PBEsol run on Ti3Se2O4 (C2, monoclinic), point defect O_i×, 27-atom host supercell, chemical potentials taken from the elemental phases (remark: doubtful: it includes the strain energy of another functional's geometry) finished: energy of formation = -2.86 eV
r2SCAN run on ordered Zr0.5Ti0.5GeSi (F222, orthorhombic) finished: cell length a = 5.049 Å, cell length b = 8.673 Å, unit-cell parameter c = 8.872 Å, crystal density = 5.821 g/cm3, mean nearest-neighbour distance = 2.637 Å, mean nearest-neighbour (NN) distance of titanium for a coordination number of 10 = 2.808 Å
LDA run on In5GaN3As3 (P31m, trigonal), point defect Ge_In (3-fold site), Ge doping level: 20% finished: cell length a = 6.474 Å, unit-cell parameter c = 6.475 Å, doped-site bond distance d_avg, averaged over the 3 nearest neighbours = 2.422 Å, change in cell volume per atom = -1.169 %
optB86b-vdW run on NbTi3O8 (Cmmm, orthorhombic), point defect N_O (site 2 of 3), N doping level: 6.25% finished: near-Fermi-level density of states (DOS, window half-width ≈ 0.4 eV) = 0.410 states/eV per atom
rev-vdW-DF2 run on PtPdSe4 (P2_1/c, monoclinic), point defect P_Se (site 2 of 2), 1 out of 16 (remark: doubtful) finished: cell length a = 5.975 Å, cell length b = 7.012 Å, unit-cell parameter c = 5.904 Å
MS2 run on ordered AsSbBr2.5Cl0.5I3, free-standing 2D crystal (remark: doubtful) finished: CBM depth below vacuum = 3.86 eV
HSE06@PBE run on ordered W0.5Mo0.5SSe (Pm, monoclinic) finished: calculated band gap = 1.21 eV [lab value: W0.5Mo0.5SSe (alloy, P63/mmc): optical gap 1.74 eV (nanostructure, UV-Vis absorbance)]
HSEsol run on Al6C3SeS2 (P31m, trigonal), (10-10) face, d_slab = 15.5 Å finished: calculated minimum direct band gap = 2.256 eV
LDA run on WTi2VO8 (Cmm2), neutral Ti vacancy (site 1 of 2), 24-atom cell finished: near-Fermi-level density of states (DOS, window half-width ≈ 0.4 eV) = 0.240 states/eV per atom, spin polarisation near the Fermi level = 54.57 %, total spin magnetic moment of the cell = 1.857 Bohr magnetons, largest single-site spin moment (m_max) = 1.289 Bohr magnetons
PBE run on Sn2ZnO3, neutral Sn-on-Zn antisite in a sheet, 36-atom cell (remark: doubtful) finished: ionization potential (IP) = 5.22 eV
PET-OMat-S (machine-learned potential) run on ordered In0.625Ga0.25Al0.125Sb (Amm2, orthorhombic) finished: bulk elastic modulus = 39 GPa
RPBE run on ordered Hf0.5Ti0.5Si2 (Amm2, orthorhombic) (remark: doubtful: it includes the strain energy of another functional's geometry) finished: heat of formation = -0.51 eV atom⁻¹
PET-OMat-S (machine-learned potential) run on La4BiSb (I4mm), neutral Sb vacancy, 30-atom cell, from the pure elements finished: energy of formation = 4.10 eV
MACE-MPA-0 (machine-learned potential) run on PbSn2C3 (P3m1, trigonal), point defect In_Sn (site 2 of 2), 1 out of 8 finished: energy of substitution = 0.99 eV
PBE run on NbC (F-43m, cubic), (110) face, d_slab = 6.8 Å finished: mean nearest-neighbour distance = 2.034 Å, film thickness t from the outermost nuclear positions = 5.139 Å, shortest interatomic distance = 2.019 Å
PBE+D3(BJ) run on AlBN2 (Pmc2_1, orthorhombic) finished: calculated maximum gap around the Fermi energy = 4.173 eV, calculated highest occupied to lowest unoccupied eigenvalue gap = 4.173 eV
rSCAN run on tetragonal AgGaS2, (110) face, d_slab = 12.0 Å (remark: doubtful: it includes the strain energy of another functional's geometry) finished: surface energy = 0.46 J/m^2
PBEsol run on In2GaAs3 (I-4m2, tetragonal), (100) face, d_slab = 4.2 Å finished: calculated band gap = 1.14 eV
PBE run on ordered W0.25Mo0.75S2 (Cm, monoclinic), free-standing 2D crystal, 2L finished: calculated band gap = 1.22 eV
PBEsol run on VCoSi (Pnma, orthorhombic), (100) face, d_slab = 8.9 Å finished: near-Fermi-level density of states (DOS, window half-width ≈ 0.2 eV) = 0.840 states/eV per atom
r2SCAN run on C (Fd-3m, cubic) finished: calculated maximum gap around the Fermi energy = 4.307 eV, calculated highest occupied to lowest unoccupied eigenvalue gap = 4.307 eV [lab value: band gap 5.5 eV (diamond, 300 K)]
r2SCAN run on Sn3Si8Ge (P31m, trigonal), point defect V_Si× (next to 1 Ge and 3 Sn), supercell of 36 atoms finished: average nearest-neighbor outward relaxation at the defect site = -0.312 Å, max. displacement of host atoms = 0.360 Å
PET-OMat-S (machine-learned potential) run on CoNiB2 (Amm2), (010) surface, 4.3 Å film finished: surface energy = 2.78 J/m^2
RPBE run on YTaO4 (P21), (100) surface, 10.3 Å film (remark: doubtful: it includes the strain energy of another functional's geometry) finished: surface energy = 0.89 J/m^2